DFT results

| Compound | Space group | System | Method | Remark | Volume [Å³/atom] | experiment |
|---|---|---|---|---|---|---|
| hcp copper | P63/mmc | - | r2SCAN | - | 11.5 | Cu (Fm-3m): volume = 11.50 Å³/atom (diffraction) |
| CrWO6 | P21 | - | PBEsol | - | 13.0 | - |
| Ru2Co3Cu5 | P-6m2 | -1% biaxial strain in the (10-10) plane | PBE | - | 12.0 | - |
| ordered AlP0.5Sb0.5 | R3m | under biaxial strain of -2% in the (0001) plane | r2SCAN+rVV10 | - | 23.9 | - |
| InBN2 | R3m | at 2.5 GPa | optB88-vdW | - | 10.6 | - |
| CuNi3WTa | R3m | - | LDA | - | 12.0 | - |
| ordered Ge0.25Sn0.75C | R3m | - | PET-MAD-S 1.6 (machine-learned potential) | - | 15.6 | - |
| zinc-blende gallium nitride | - | uniaxial [111] strain of +1% | Stillinger-Weber (force field) | - | 11.5 | unstrained GaN (P63mc): volume = 11.52 Å³/atom (diffraction) |
| CdHgSe2 | P-4m2 | +0.5% biaxial strain in the (001) plane | PBEsol | - | 28.7 | - |
| La2Na2SbCl5 | I4/mmm | at 4 GPa | PBE+D3(BJ) | - | 28.9 | - |
| SrHfO3 (strontium hafnate) | R3m | - | PBEsol | - | 13.8 | - |
| Ta3WN2 | Imm2 | - | PBEsol | - | 12.7 | - |
| SnAl2 | Immm | +1.6% biaxial strain in the (010) plane | PBE | - | 21.1 | - |
| La2FeScO6 | P4/mmm | - | PBEsol | - | 12.0 | - |
| GaScO3 | R3c | under biaxial strain of +1% in the (0001) plane | PBEsol | - | 10.8 | - |
| MgAgY | P-62m | - | r2SCAN | - | 23.5 | volume = 23.37 Å³/atom (diffraction) |
| Sn2AuSb2 | C222 | - | PBEsol | - | 25.4 | - |
| SiGe5P8 | Pm | at 1.5 GPa | PET-OMat-S (machine-learned potential) | - | 22.5 | - |
| Ga5InN6 | P-3m1 | - | LDA | - | 9.7 | - |
| beta-silicon nitride | P63/m | uniaxial [0001] strain of +1.5% | non-SCC DFTB (tight binding) | - | 10.5 | unstrained Si3N4 (P63/m): volume = 10.40 Å³/atom (295 K, diffraction) |
| TaPb2BiO6 | Pmm2 | - | PET-OMat-S (machine-learned potential) | - | 17.6 | - |
| ordered GaP0.2Sb0.8 | I-4 | - | PET-MAD-S 1.6 (machine-learned potential) | - | 26.9 | - |
| Co3PdTe4 | P2/m | -2.4% biaxial strain in the (100) plane | PBE | doubtful | 18.3 | - |
| CdV3TmO8 | Cc | - | PBE+U | - | 12.6 | - |
| Li6MnO4 | P63mc | - | PET-OMat-S (machine-learned potential) | - | 9.7 | - |
| ordered Sn0.375Si0.125Ge0.5 | Cm | under biaxial strain of +0.5% in the (001) plane | r2SCAN | - | 27.0 | - |
| ilmenite-type MnSnO3 | R-3 | - | rigid-ion Morse (force field) | - | 12.2 | volume = 12.02 Å³/atom (diffraction) |
| VGe3 | Pm-3n | uniaxial [111] strain of +1.6% | SCAN | doubtful | 16.2 | - |
| HfWO4 | Pc | -1.6% biaxial strain in the (010) plane | PET-MAD-S 1.6 (machine-learned potential) | - | 10.8 | - |
| WTaN2 | Pmm2 | under biaxial strain of +1.5% in the (100) plane | rev-vdW-DF2 | - | 10.7 | - |
| ordered In0.75Al0.25N | Cm | under biaxial strain of +0.75% in the (001) plane | r2SCAN | - | 14.3 | - |
| AlGaO3 | R3m | under biaxial strain of +0.8% in the (11-20) plane | MACE-MPA-0 (machine-learned potential) | - | 9.9 | - |